Calculated properties

According to r²SCANh, CdMgS2 [Pmn21] (+2.4% uniaxial strain along [001], other dimensions held) has a computed smallest valence-to-conduction band gap at the same k-point of 2.990 eV. According to SCAN, SrPd3Au2 [P6/mmm] (remark: doubtful: it includes the strain energy of another functional's geometry) has an E_form of -0.55 eV per atom. According to SevenNet-l3i5 (machine-learned potential), In5AlP4Sb2 [P3m1] (-0.75% uniaxial strain along [1-100]) has an E_strained − E_unstrained of 0.313 meV/atom and a uniaxial stress (+ tensile, − compressive) of -0.467 GPa. According to PBEsol, fluorite-type cobalt disilicide has a volume of 12.5 Å³/atom. Measurements on it find a volume of 12.87 Å³/atom (diffraction).